Simulation summary

formula; symmetry; system; functional; result; measured
Ge₃N₄; I4̄3d, no. 220; C replacing N, 6.25% C doping; DFT-PBEsol; "lattice constant a 6.836 Å; mean distance from the doped site to its 3 nearest neighbours 1.902 Å; change in volume per atom 1.049 %"; -
ScIn₂AlO₆; R3, no. 146; Zn replacing In (site 2 of 2), 12.5% Zn doping; DFT-PBEsol; "lattice constant a 5.252 Å; lattice constant c 13.99 Å; mean distance from the doped site to its 6 nearest neighbours 2.175 Å; change in volume per atom -0.811 %"; -
ordered Mg₀.₅Zn₀.₅O; P3m1, no. 156; -; DFT-PBEsol; "lattice constant a 3.265 Å; lattice constant c 5.124 Å; density 4.271 g/cm³; mean distance to the nearest neighbour 1.972 Å; shortest distance between two atoms 1.964 Å"; -
ordered Hf₀.₂Ti₀.₈N; R3̄m, no. 166; W replacing Hf, 1-in-4 replacement; DFT (r2SCAN); "lattice constant a 3.029 Å; lattice constant c 37.17 Å; mean distance from the doped site to its 6 nearest neighbours 2.214 Å; change in volume per atom -0.871 %"; -
Ni₃CuAl₄; R3̄m, no. 166; Ga replacing Al (14-fold site), 25% Ga doping; DFT-PBEsol; "lattice constant a 4.079 Å; lattice constant c 20.00 Å; mean distance from the doped site to its 14 nearest neighbours 2.661 Å; change in volume per atom 0.193 %"; -
Zr₂Ag; I4/mmm, no. 139; -; DFT-PBE; "lattice constant a 3.263 Å; lattice constant c 12.10 Å; density 7.480 g/cm³; mean distance to the nearest neighbour 3.040 Å; shortest distance between two atoms 3.040 Å"; a = 3.246, c = 12.004 Å (diffraction)
ordered In₀.₂₅Ga₀.₇₅S; P3m1, no. 156; -; PBE+D3(BJ); "lattice constant a 3.654 Å; lattice constant c 15.55 Å"; -
NbWSe₄; P3̄m1, no. 164; -; PBE+D3(BJ); "lattice constant a 3.345 Å; lattice constant c 25.33 Å"; -
Cd₃SSe₂; P3m1, no. 156; -; DFT-PBEsol; "lattice constant a 4.248 Å; lattice constant c 20.79 Å"; -
HfPtSe₄; P3̄m1, no. 164; -; rev-vdW-DF2; "lattice constant a 3.734 Å; lattice constant c 11.57 Å"; -
LiNbO3-type ZnSnO3; R3c; Au substituting for Zn, 1 in 8; DFT-PBEsol; "lattice constant a 5.324 Å; lattice constant c 14.07 Å; mean distance from the doped site to its 3 nearest neighbours 2.182 Å; change in volume per atom 1.745 %"; -
Nb5C2N3; Cm; -; DFT-PBE; "lattice constant a 7.742 Å; lattice constant b 2.999 Å; lattice constant c 10.05 Å"; -
HfZrC; Pmn2₁, no. 31; Ti replacing Hf, 1-in-8 replacement; DFT (r2SCAN); "lattice constant a 3.370 Å; lattice constant b 5.435 Å; lattice constant c 5.431 Å; mean distance from the doped site to its 3 nearest neighbours 2.184 Å; change in volume per atom -1.142 %"; -
ordered SnSi₁.₅Ge₀.₅C₂; Cm, no. 8; -; DFT (r2SCAN); "lattice constant a 5.921 Å; lattice constant b 3.420 Å; lattice constant c 14.45 Å"; -
Sc₂YGaN₄; Pmmm, no. 47; C replacing N (next to 2 Ga, 2 Sc and 2 Y), 1-in-16 replacement; DFT-PBEsol; "lattice constant a 3.186 Å; lattice constant b 4.670 Å; lattice constant c 6.280 Å; mean distance from the doped site to its 6 nearest neighbours 2.283 Å; change in volume per atom 0.687 %"; -
RbMo₃Te₃; P6₃/m, no. 176; K replacing Rb, 1-in-4 replacement; DFT-PBEsol; "lattice constant a 9.775 Å; lattice constant c 4.570 Å; mean distance from the doped site to its 9 nearest neighbours 3.678 Å; change in volume per atom -1.052 %"; -
ordered MgS₀.₂₅Se₀.₇₅; R3m, no. 160; Cl replacing Se (site 1 of 3), 1-in-12 replacement; DFT (LDA); "lattice constant a 4.108 Å; lattice constant c 40.31 Å; mean distance from the doped site to its 4 nearest neighbours 2.612 Å; change in volume per atom 0.178 %"; -
C15 HfZn₂; -; Zr replacing Hf, 1-in-8 replacement; DFT (r2SCAN); "lattice constant a 7.284 Å; mean distance from the doped site to its 16 nearest neighbours 3.060 Å; change in volume per atom 0.364 %"; -
ordered Ba₀.₅Sr₀.₅Ti₀.₅Zr₀.₅O₃; F4̄3m, no. 216; Ta replacing Ti, 1-in-4 replacement; DFT-PBEsol; "lattice constant a 8.133 Å; mean distance from the doped site to its 6 nearest neighbours 1.981 Å; change in volume per atom 1.296 %"; -
ordered Al₀.₅Ga₀.₅N; P4̄m2, no. 115; -; DFT (r2SCAN); "lattice constant a 3.138 Å; lattice constant c 8.851 Å; density 4.753 g/cm³; mean distance to the nearest neighbour 1.912 Å; shortest distance between two atoms 1.893 Å"; -
MgTiGeO₅; Amm2, no. 38; -; DFT-PBEsol; "lattice constant a 9.882 Å; lattice constant b 3.678 Å; lattice constant c 9.731 Å"; -
TiSiO₄; Pmn2₁, no. 31; -; DFT-PBE; "lattice constant a 2.835 Å; lattice constant b 8.992 Å; lattice constant c 4.429 Å; density 4.117 g/cm³; mean distance to the nearest neighbour 1.842 Å; shortest distance between two atoms 1.804 Å"; -
B₆P₅N; Cm, no. 8; -; DFT (r2SCAN); "lattice constant a 5.377 Å; lattice constant b 9.321 Å; lattice constant c 5.372 Å; β of the conventional cell 109.2 °"; -
Nb₃Co₃Ge₂Si; P6̄2m, no. 189; -; DFT-PBEsol; "lattice constant a 6.197 Å; lattice constant c 3.667 Å; density 8.560 g/cm³; mean distance to the nearest neighbour 2.440 Å; mean distance from Nb to its 15 nearest neighbours 2.878 Å"; -